HgMg3Te2Se2 in Cmm2, no. 35 by HSE06 => computed bandgap energy 1.9 eV
wurtzite GaP, biaxial ε_∥ = +2.4%, (10-10) plane by PBEsol => computed bandgap energy 1.0 eV; vs measured: GaP (P63mc): band gap 2.19 eV (nanostructure, film, 10 K, photoluminescence excitation)
Y2GaAg in Fm-3m by optPBE-vdW => computed bandgap energy 0.0 eV
Ge4SnTe5 in R-3m by rev-vdW-DF2 => computed bandgap energy 0.4 eV
ZnIn2S2Se2 in P1, no. 1, under 2 GPa by r2SCAN => computed bandgap energy 1.7 eV
potassium rubidium silver selenide (KRb3Ag4Se4) in I4mm, no. 107, shear strain of +3.6% between the [001] and [110] directions by r2SCANh => computed bandgap energy 1.5 eV
In7PAs6 in R3m, no. 160 by HISS+SOC => computed bandgap energy 0.8 eV
molybdenum boride (Mo2B3) in Imm2, no. 44 by PBEsol+DMFT => computed bandgap energy 0.0 eV
Cs2KZrOCl5 in I4mm, no. 107 by evGW0@PBEsol => computed bandgap energy 7.0 eV
Al2BP3 in I-4m2, +6.75% shear strain between [001] and [110] by LDA => computed bandgap energy 0.4 eV
ruthenium iridium silicide (RuIr2Si2) in P-3m1, no. 164 by PBEsol+DMFT => computed bandgap energy 0.0 eV
Pt-Ga compound Pt3Ga in Pm-3m, no. 221, in the Pt3Sn lattice by HISS => computed bandgap energy 0.0 eV
indium gallium aluminum phosphide (In2GaAlP4) in Pm, no. 6, -3% uniaxial deformation along [010] by DD-PBE0 => computed bandgap energy 1.5 eV; vs measured: unstrained Al0.25Ga0.25In0.5P (alloy, F-43m): band gap 2.25 eV (disordered alloy, at direct-indirect crossover composition)
magnesium cadmium zinc oxide (Mg2CdZnO4) in Pmmm, no. 47 by PBEsol => computed bandgap energy 0.8 eV
BaCuNiGa in R3m, on the lattice of BaIrNiGa by GAM => computed bandgap energy 0.0 eV
Co2AlSi in P4/mmm by r2SCAN => computed bandgap energy 0.0 eV
InAlAsSb in Pmm2, no. 25, under 1 GPa by HSE06 => computed bandgap energy 0.9 eV
niobium arsenide (NbAs) in I4_1md, no. 109, biaxial ε_∥ = -2%, (110) plane by PBEsol => computed bandgap energy 0.0 eV; vs measured: unstrained NbAs (I41md): band gap 0 eV (a metal, no gap)
Mg4Te3S in P-43m, no. 215 by HSE06 => computed bandgap energy 2.8 eV
cubic perovskite SrFeO3 in Pm-3m, no. 221, +1.5% uniaxial deformation along [001] by WC => computed bandgap energy 0.0 eV; vs measured: SrFeO3 (Pm-3m): band gap 0.0 eV (film, ellipsometry)
Mg6NPSb2 in Fm-3m, no. 225 by HSE06 => computed bandgap energy 1.2 eV
Ta-Mo-W compound Ta10MoW in C2/m, no. 12, biaxial ε_∥ = -1.5%, (001) plane by r2SCAN+D3(BJ)-ATM => computed bandgap energy 0.0 eV
MgIn2SiO6 in R3, no. 146 by WC => computed bandgap energy 2.1 eV
scandium bismuth sulfide (ScBiS3) in R3c, no. 161 by LDA => computed bandgap energy 1.4 eV